DFT results

Formula, Space group, System, Method, Remark, Result, measured
Si2SbAsTe5, P3m1, on the lattice of Ge2SbAsTe5, rev-vdW-DF2, -, average nearest-neighbor distance 2.935 angstrom; average distance from the Si site to its 6 nearest neighbors 2.938 angstrom, -
Co, Fm-3m, -, DFT-PBE, -, elastic modulus C12 170.5 GPa; elastic modulus C44 142.8 GPa; maximum local spin moment 1.680 Bohr magnetons; Poisson's ratio from the Hill-averaged bulk and shear moduli 0.293; longitudinal sound velocity vl (polycrystalline) 6.202 km s⁻¹; transverse wave speed cT in a polycrystalline solid 3.355 km s⁻¹, "C12 160 GPa (298 K), C44 92 GPa (298 K), Poisson's ratio 0.337 (β (fcc), 298 K); Co (P63/mmc): longitudinal speed of sound 5.88 km/s (293 K), transverse speed of sound 3.04 km/s; Co (cubic close-packed (fcc), nanocrystalline, Fm-3m): ordered moment 1.8 μB (film, 21.6 nm, for Co, 300 K, SQUID magnetometry)"
Au2 Ca1 In1, Fm-3m, using the YAu2In cell parameters, DFT-PBE, -, minimum optical phonon frequency ω_min at the Γ point (imaginary modes negative) 57.94 cm⁻¹, -
HfTe2, P-3m1, -, optB88-vdW, -, minimum optical phonon frequency ω_min at the Γ point (imaginary modes negative) 82.84 cm⁻¹, -
tetragonal PbTiO3, P4mm, under biaxial strain of +2% in the (001) plane, DFT-PBEsol, doubtful, mean in-plane stress (negative in compression) 3.831 GPa, -
ordered CdSe0.5S0.5, P-4m2, -, DFT-PBEsol, -, directional harmonic mean hole mass ⟨1/mh*⟩⁻¹ 0.194 m₀, -
ordered Hg0.25Zn0.75S, P3m1, "(0001) in-plane biaxial strain of +1.5%, no out-of-plane cell relaxation", HSE06@PBE, -, calculated lowest direct bandgap 1.686 eV, -
Al2AsP, P-4m2, -3% uniaxial strain along [001], DFT (LDA), doubtful, total (electronic + ionic) dielectric constant 11.0, -
Cu1 In1 O2, P3m1, under biaxial strain of -2.25% in the (0001) plane, DFT-PBE, -, density of states within about 0.2 eV of the Fermi energy 0.455 states/eV per atom; mean carrier speed at the Fermi energy 1.854 10⁵ m/s; strain energy 8.086 meV/atom; mean in-plane stress (negative in compression) -4.082 GPa, -
RbLaHf2O6, P4/mmm, -, SevenNet-l3i5 (machine-learned potential), -, minimum optical phonon frequency ω_min at the Γ point (imaginary modes negative) -80.55 cm⁻¹, -
Al1 As1 B1 N1, R3m, -, DFT-PBEsol, without LO-TO splitting, highest phonon wavenumber at q = 0 (without LO–TO splitting) 868 cm⁻¹, -
Al1 Ga1 N1 P1, P3m1, under biaxial strain of +2% in the (0001) plane, DFT (r2SCAN), -, calculated E_gap 0.00 eV, -
Ge1 Sb2 Te4, -, sheet, LAK, -, E_vac − E_CBM 4.16 eV, -
rock-salt InTe, -, under biaxial strain of -1% in the (001) plane, SevenNet-0 (machine-learned potential), -, strain energy 1.367 meV/atom; mean in-plane stress (negative in compression) -0.720 GPa, -
Mg1 O5 Ti1 Zr1, Amm2, [100]–[010] shear strain: +3%, DFT-PBEsol, doubtful, electron band mass 2.86 m₀, -
B4N3P, Cm, -0.75% biaxial strain in the (001) plane, DFT-PBE, -, directional harmonic mean hole mass ⟨1/mh*⟩⁻¹ 0.352 m₀; strain energy 1.707 meV/atom; mean in-plane stress (negative in compression) -4.994 GPa, -
cubic KTaO3, -, -, PET-OMat-S (machine-learned potential), -, average volume per atom 13.1 Å³/atom, "volume 12.69 Å³/atom (298 K, diffraction)"
Fe1 Ni1 Pd1 Pt1, Pmmm, -, EAM (force field), -, bulk modulus 194 GPa, -
Cu1 In1 Ni1, P3m1, -, DFT-PBE, -, density of states within about 0.2 eV of the Fermi energy 0.473 states/eV per atom, -
S1 Se1 Zr1, -, sheet, DFT-PBE, -, IP 5.93 eV, -
β-Sn3N4, -, -, DFT-PBE, -, minimum optical phonon frequency ω_min at the Γ point (imaginary modes negative) 56.15 cm⁻¹, -
rutile-type NiF2, -, -, DFT-PBEsol, without LO-TO splitting, highest phonon wavenumber at q = 0 (without LO–TO splitting) 494 cm⁻¹, -
Ge1 In1 Sb1 Se4, R3m, -, PBE+D3(BJ), -, average volume per atom 24.1 Å³/atom, -
MgCdSn2O6, R3, +0.75% biaxial strain in the (10-10) plane, DFT-PBEsol, -, cell parameter along the c axis 14.54 angstrom; calculated density 6.376 g cm⁻³; average nearest-neighbor distance 2.074 angstrom; shortest center-to-vertex distance in the Sn coordination polyhedron 2.049 angstrom; longest Sn bond length in the first coordination shell 2.138 angstrom; out-of-plane strain ε⊥ for the (10-10) orientation -0.589 %, -